First-principles data

| crystal | space group | system | method | remark | result | lab value |
|---|---|---|---|---|---|---|
| O | I4/mmm | at 4 GPa, started as I4/mmm | r²SCAN+rVV10 | - | density of states within about 0.2 eV of the Fermi energy 0.349 states/eV per atom; average vF 6.093 10⁵ m/s | - |
| Cr1 Fe1 Ru2 Ta2 | C2/m | +4.5% uniaxial strain along [100] | r²SCAN+SOC | doubtful | density of states within about 0.2 eV of the Fermi energy 1.048 states/eV per atom; maximum spin magnetic moment on a single atom 2.538 Bohr magnetons; maximum absolute local orbital moment 0.081 Bohr magnetons | - |
| Ge2 Mo1 Nb2 | P4/mbm | - | rMS-RPBEl | - | density of states within about 0.2 eV of the Fermi energy 0.608 states/eV per atom | - |
| Zr4GaSi | I422 | at 3 GPa | GGA-PBEsol | - | density of states within about 0.2 eV of the Fermi energy 0.730 states/eV per atom | - |
| Sr5Cu | P4/mmm | - | HSE | - | density of states within about 0.2 eV of the Fermi energy 0.988 states/eV per atom | - |
| Co1 Rh2 Sb1 | I4/mmm | - | vdW-DF2 | - | density of states within about 0.2 eV of the Fermi energy 0.429 states/eV per atom; average vF 4.519 10⁵ m/s; spin polarization ratio near the Fermi energy -0.08 %; maximum spin magnetic moment on a single atom 1.505 Bohr magnetons; magnetocrystalline anisotropy energy (MAE, easy axis positive) 0.133 meV/atom; uniaxial magnetocrystalline anisotropy constant Ku (positive for easy axis) 1.498 MJ/m³ | ordered moment 2.24 μB (tetragonal D022 Heusler, single crystal, for Co, 10 K, single-crystal neutron diffraction) |
| Ge3 Pt2 Se5 | R-3m | at 3 GPa | v2-sregTM | doubtful | density of states within about 0.2 eV of the Fermi energy 0.420 states/eV per atom | - |
| Co1 Ir2 Zr1 | P4/mmm | -3.6% biaxial strain in the (100) plane, other dimensions held | HISS+SOC | - | density of states within about 0.2 eV of the Fermi energy 0.414 states/eV per atom; average vF 6.169 10⁵ m/s; strain energy 71.12 meV/atom; ⟨σ∥⟩ (tension positive) -23.98 GPa | - |
| Ni3 Pt1 Si2 | P-6m2 | at 1.5 GPa | SCAN | - | density of states within about 0.2 eV of the Fermi energy 0.518 states/eV per atom | - |
| Au7 Cu1 | I4/mmm | - | GGA-PBEsol | doubtful | density of states within about 0.2 eV of the Fermi energy 0.262 states/eV per atom | - |
| Cd1 Cu2 Sc4 Zn1 | R-3m | - | rMS-RPBEl | - | density of states within about 0.2 eV of the Fermi energy 0.728 states/eV per atom | - |
| Co1 Fe1 Si1 | P3m1 | - | HSE | - | density of states within about 0.2 eV of the Fermi energy 0.223 states/eV per atom; spin polarization ratio near the Fermi energy 23.88 %; maximum spin magnetic moment on a single atom 3.031 Bohr magnetons | - |
| B2 Ti1 V1 | Amm2 | - | r²SCAN | - | density of states within about 0.2 eV of the Fermi energy 0.448 states/eV per atom; average vF 3.832 10⁵ m/s | - |
| C2 Ga1 Ge1 Mo4 | P-6m2 | -3% uniaxial strain along [0001] | r²SCAN | - | density of states within about 0.2 eV of the Fermi energy 0.498 states/eV per atom; strain energy 6.578 meV/atom; stress along the uniaxial loading direction (positive for tension) -5.035 GPa | - |
| B4 Ta3 | Immm | +1.5% uniaxial strain along [001] | GGA-PBEsol | - | density of states within about 0.2 eV of the Fermi energy 0.259 states/eV per atom; strain energy 3.530 meV/atom; stress along the uniaxial loading direction (positive for tension) 7.296 GPa | - |
| Ga5 Pt1 Ru4 | P4/mmm | - | HISS | - | density of states within about 0.2 eV of the Fermi energy 0.336 states/eV per atom | - |
| Al1 Au6 | R-3 | - | r²SCAN+D3(BJ) | - | density of states within about 0.2 eV of the Fermi energy 0.298 states/eV per atom | - |
| Rh7 Sn3 | C2/m | +1.5% uniaxial strain along [010] | GGA-PBEsol | - | density of states within about 0.2 eV of the Fermi energy 0.690 states/eV per atom; strain energy 1.764 meV/atom; stress along the uniaxial loading direction (positive for tension) 2.454 GPa | - |
| A15 V3Si | Pm-3n | - | DFT-LDA | - | density of states within about 0.2 eV of the Fermi energy 1.563 states/eV per atom | - |
| Ba2CoKN | P4/mmm | - | r²SCAN | - | density of states within about 0.2 eV of the Fermi energy 0.657 states/eV per atom; C11 57.55 GPa; C12 6.55 GPa; C13 17.87 GPa; C33 156.7 GPa; C44 15.60 GPa | - |
| C4 Co1 Y3 | C2/m | on the lattice of Ca3CoC4 | HSEsol | - | density of states within about 0.2 eV of the Fermi energy 0.268 states/eV per atom | - |
| C1 Ca2 Ir1 Zn1 | P4/mmm | - | MGGAC | - | density of states within about 0.2 eV of the Fermi energy 0.423 states/eV per atom | - |
| VRu2MoN4 | P-3m1 | - | SCAN | - | density of states within about 0.2 eV of the Fermi energy 0.796 states/eV per atom | - |
| Ag7Cu | Fmmm | - | GGA-PBEsol | - | density of states within about 0.2 eV of the Fermi energy 0.274 states/eV per atom; VRH shear modulus G 32.54 GPa; VRH Young's modulus 89.71 GPa; ν (Hill average) 0.379; longitudinal wave speed cL in a polycrystal 3.965 km s⁻¹; vt (polycrystal) 1.753 km s⁻¹ | - |